formula	space group	case	theory	remark	result	observed
ordered MgAs0.5P3.5	P1, No. 1	-	B3LYP	-	calculated E_g (direct) 1.813 eV	-
I2Br	C2, No. 5	-0.5% uniaxial deformation along [100]	evGW0@r2SCAN	doubtful: the step to a band edge, which was taken from another method's bands, may not hold here	calculated E_g (direct) 3.064 eV	-
MgCd7S7Se	R3m, No. 160	-	GGA-PBEsol	-	calculated E_g (direct) 1.117 eV	-
C2HCl5	Pnma	at 1.5 GPa	HSE06+D3(BJ)	-	calculated E_g (direct) 5.946 eV; hole eff. mass (directional harmonic avg.) 2.605 m_0	-
CI3F3Ge	C2/m, No. 12	-	r2SCAN+D3(BJ)	-	calculated E_g (direct) 2.471 eV	-
Zn6SnS3Se4	Cm	-	HSE06 hybrid DFT	-	calculated E_g (direct) 2.880 eV	-
Al7PAs6	R3m, No. 160	-	r2SCAN+rVV10	-	calculated E_g (direct) 2.513 eV	-
Hf2ZrTiO8 (hafnium zirconium titanium oxide)	C2/m, No. 12	-	DD-r2SCANH	-	calculated E_g (direct) 4.633 eV	-
tetragonal rutile SnO2	-	-0.8% uniaxial deformation along [110]	HISS	-	calculated E_g (direct) 4.445 eV; energy relative to the unstrained structure 0.913 meV per atom; uniaxial stress (tension positive) -3.303 GPa	unstrained SnO2 (rutile, P42/mnm): band gap = 3.62 eV (298 K)
K4Na2SbBi	P-6m2, No. 187	-	evGW0@r2SCAN	-	calculated E_g (direct) 0.902 eV	-
Ca2SiS4	P21/m, No. 11	-	MS-B86bl	-	calculated E_g (direct) 3.315 eV	-
alpha-TeO2	-	-	LAK	-	calculated E_g (direct) 3.617 eV	smallest direct gap = 3.79 eV (alpha-TeO2 (paratellurite), powder, diffuse reflectance spectroscopy)
M-TaYO4	-	-	HSE06@PBE	-	calculated E_g (direct) 6.048 eV	optical gap = 5.0 eV (single crystal, absorption edge from Tauc plots of polarized transmittance)
C32H22O2	P21/c	at 2 GPa	DD-r2SCANH	-	calculated E_g (direct) 2.746 eV	-
SnSi4O9	C2, No. 5	at 1.5 gigapascals	GW (G0W0@r2SCAN)	-	calculated E_g (direct) 5.484 eV	-
Bi2Si2O7	C2/m	+0.5% biaxial strain in the (001) plane	HSE06 hybrid DFT	-	calculated E_g (direct) 3.515 eV; hole eff. mass (directional harmonic avg.) 0.867 m_0; energy relative to the unstrained structure 0.366 meV per atom; mean in-plane normal stress in the tension-positive convention 0.805 GPa	-